Formula, Symmetry, System, measured, Theory, Atomic volume [Å3/atom]
SrPt3Zn2, P6/mmm, -, -, GGA-PBEsol, 18
CsRbLi2S2, "P4mm, tetragonal", -, -, r2SCAN+D4, 25
Ni2In3, "P-3m1, trigonal", +1.6% uniaxial strain parallel to [11-20], unstrained Ni2In3 (P-3m1): volume 17.65 Å³/atom (diffraction), MACE-MPA-0 (machine-learned potential), 18
Na4GaCl5, C2/m, -, -, OFR2, 22
SrCu3SO3, "Pm, monoclinic", -, -, MACE-MPA-0 (machine-learned potential), 16
LiLuC2O6, "R-3, rhombohedral", +2.4% uniaxial strain parallel to [0001], -, rMS-RPBEl, 11
ZnTe, P42/mnm, -, ZnTe (F-43m): volume 28.08 Å³/atom (diffraction), GGA-PBEsol, 29
CdRh2In, "Fm-3m, cubic", -, -, LDA, 16
ScIr2CuB2, Cmmm, -, -, GGA-PBEsol, 12
Cd3SeC3, P-6m2, -, -, revTPSS, 17
SrRu2P2, "I4/mmm, tetragonal", -, -, SOGGA, 17
chalcopyrite copper aluminum diselenide, "I-42d, tetragonal", "(100) biaxial strain, ε = +2%", unstrained CuAlSe2 (I-42d): volume 21.54 Å³/atom (diffraction), r²SCAN, 22